We ran Stillinger-Weber (force field) on Zn₄S₂SeTe (space group Pm) ((001) plane strained biaxially by -0.8%) and found that its strain energy per atom is 1.385 meV atom⁻¹ and its average of the two in-plane principal stresses (tension taken as positive) is -1.224 GPa.
When MoTa2W5 (space group Pm) is calculated with EAM (force field), the mean atomic volume is 16.3 A^3/atom.
When anticotunnite lithia is calculated with GGA-PBEsol, the mean atomic volume is 7.6 A^3/atom. Experimentally, Li2O (Fm-3m) has a volume of 8.18 Å³/atom (diffraction).
When Pt₂HfS₆ (space group C2/m) is calculated with GLLB-SC, the directionally averaged hole effective mass (harmonic mean) is 0.859 m_0.
We ran r²SCAN on MgSbTe₂I (space group C2/m) and found that its VRH shear modulus G is 14.89 GPa, its Young's modulus (Voigt–Reuss–Hill average) is 36.62 GPa, its isotropic Poisson ratio (VRH) is 0.230, its polycrystalline P-wave velocity is 2.849 km s⁻¹ and its transverse acoustic velocity vT in polycrystalline form is 1.688 km s⁻¹.
We ran HSE06+D3 on γ-InSe (space group R3m) (+2.4% biaxial strain in the (10-10) plane) and found that its theoretical smallest direct gap is 1.234 eV, its strain energy per atom is 4.451 meV atom⁻¹ and its average of the two in-plane principal stresses (tension taken as positive) is 0.949 GPa. In experiments on unstrained InSe (rhombohedral, R3m), the smallest direct gap is 1.35 eV.
When Zn₂PN₃ (space group Cmc2₁) ((001) plane strained biaxially by -1%) is calculated with r²SCAN, the mean atomic volume is 10.3 A^3/atom.
When TiZrO4 (space group C2/m) is calculated with GGA-PBEsol, the directionally averaged hole effective mass (harmonic mean) is 2.510 m_0 and the median optical transition energy is 6.645 eV.
When Zr₂Hf₂S₅Se₃ (space group Pm) (+4.5% shear deformation between [100] and [010]) is calculated with LDA (remark: doubtful: the gap is so narrow that the bands may be inverted), the directionally averaged hole effective mass (harmonic mean) is 0.254 m_0.
When C₂H₆N₁₀S₂ (space group P1̄) ((001) plane strained biaxially by -1%) is calculated with rVV10, the strain energy per atom is 0.340 meV atom⁻¹ and the average of the two in-plane principal stresses (tension taken as positive) is -0.496 GPa.
We ran AM05 on Cu₂AgCd₃Mg₂ (space group C222) and found that its DOS within ~0.2 eV of EF is 0.231 states/eV per atom.
We ran optB88-vdW on ReMoW₂Se₈ (space group Imm2) and found that its theoretical VBM–CBM gap is 0.00 eV.
When HfBa₂OS₃ (space group Immm) is calculated with SevenNet-0 (machine-learned potential), the bulk modulus B0 is 65 GPa.
We ran HSE on Pb₄SSeTe₂ (space group Imm2) and found that its mass density is 7.842 g/cm3, its average nearest-neighbour interatomic distance is 3.007 Å, its a is 6.322 Å, its b lattice parameter is 6.331 Å and its length of lattice vector c is 25.29 Å.
When CuAuK₄AsP (space group Cm) is calculated with N12, the directionally averaged hole effective mass (harmonic mean) is 1.659 m_0.
We ran DD-r2SCANH on CrFCl₂ (space group Immm) ((001) plane strained biaxially by -1%) and found that its net spin moment is 0.75 μ_B/atom.
When PbTi₄C₂Se (space group P6̄m2) is calculated with r²SCAN, the DOS within ~0.2 eV of EF is 0.449 states/eV per atom.
When a 2D sheet of PtO₂ (platinum(IV) oxide) (fixed SnO₂ cell) is calculated with optB88-vdW, the CBM effective mass is 3.02 m_0.
When CdAg₂SiS₃Te (space group Cm) ((001) plane strained biaxially by +2.4%) is calculated with HSE, the CBM effective mass is 0.19 m_0.
We ran r²SCAN on ZnSnAsP (space group I212121) (+3.6% uniaxial strain along [100], other dimensions held) and found that its directionally averaged hole effective mass (harmonic mean) is 0.102 m_0, its strain energy per atom is 9.322 meV atom⁻¹ and its σ (uniaxial, tension positive) is 3.492 GPa.
We ran LDA+SOC on AlPGeS (space group P3m1) (fixed AlPSiS cell) and found that its CBM effective mass is 0.49 m_0.
We ran r²SCAN on Zn₃STe₂ (space group Imm2) and found that its directionally averaged hole effective mass (harmonic mean) is 0.268 m_0.
When SnPb₂S₃ (space group Pmmn) ((001) plane strained biaxially by -1%) is calculated with GGA-PBEsol, the strain energy per atom is 2.698 meV atom⁻¹ and the average of the two in-plane principal stresses (tension taken as positive) is -1.709 GPa.
We ran optPBE-vdW on Al₅Ag₃ (space group Cm) ((001) plane strained biaxially by -1%) and found that its DOS within ~0.2 eV of EF is 0.260 states/eV per atom.